First-principles data

* AgZn2AlS4 (space group I-42m), Cd(Zn), 1 in 8: HSE06 hybrid DFT (remark: doubtful: it includes the strain energy of another functional's geometry) substitution energy 0.38 eV
* pašavaite (Pd3Pb2Te2), neutral Vac(Pd) (10-fold site), 28-atom cell, from the pure elements: r2SCAN meta-GGA defect formation energy 0.77 eV
* MnFeB2 (space group Amm2), (010) surface, 4.3 Å film: PBEsol+DMFT theoretical band gap 0.00 eV
* MgMoO4 (space group P4/nbm): SCAN+rVV10 hole mass (harmonic mean over directions) 2.557 m_e
* Zr6PtPd (space group Pm-3), neutral Vac(Pt), 32-atom cell, from the pure elements: r2SCAN+SOC defect formation energy 5.09 eV
* TeSe2, Cl substituting for Se in a sheet, 1 in 24: DFT (PBEsol) lattice constant a 3.888 Å, lattice constant b 5.143 Å, height between the outermost atoms 2.475 Å, change in area per atom -0.112 %
* Hf5GaSb3 (space group P63/mcm), Al(Ga), 1 in 4: HSEsol density of states within about 0.4 eV of the Fermi level 0.323 states/eV per atom
* (11-20) SrRhAs surface (space group P63/mmc), 6.2 Å film: HSE06 hybrid DFT density of states within about 0.2 eV of the Fermi level 0.454 states/eV per atom
* ZrRu2Si2 (space group I4/mmm), neutral Si(Zr), 25-atom cell: r2SCAN+D3(BJ)-ATM density of states within about 0.4 eV of the Fermi level 0.423 states/eV per atom
* InAlTe3 (space group R3m), 2D sheet, 2 layers: r2SCAN+D3(BJ) density of states within about 0.2 eV of the Fermi level 0.300 states/eV per atom
* YIr4Ge6 (space group I-42m): r2SCAN meta-GGA lattice constant a 6.605 Å, lattice constant c 8.957 Å
* YSc3Cu4 (space group P4/mmm), neutral Vac(Sc) (site 2 of 3), 32-atom cell, from the pure elements: HSE06 hybrid DFT (remark: doubtful: it includes the strain energy of another functional's geometry) defect formation energy 1.96 eV
* L10 CoPt: r2SCAN meta-GGA density of states within about 0.4 eV of the Fermi level 0.837 states/eV per atom, spin polarisation near the Fermi level -64.25 %, largest spin moment on one atom 2.119 μB; vs expt.: ordered moment 1.7 μB (for Co, on a powder)
* Rb4PtAs2 (space group R-3m): PET-OMat-S (machine-learned potential) energy of formation -0.39 eV/atom
* β1-K2UF6, Ca(K), 16.7% Ca: DFT (PBEsol) lattice constant a 6.431 Å, lattice constant c 3.688 Å, mean distance from the doped site to its 9 nearest neighbours 2.496 Å, change in volume per atom -3.316 %
* CaAg2In2 (space group Fmmm), Na(Ca), 1 in 6: SOGGA11 (remark: doubtful: it includes the strain energy of another functional's geometry) substitution energy 1.11 eV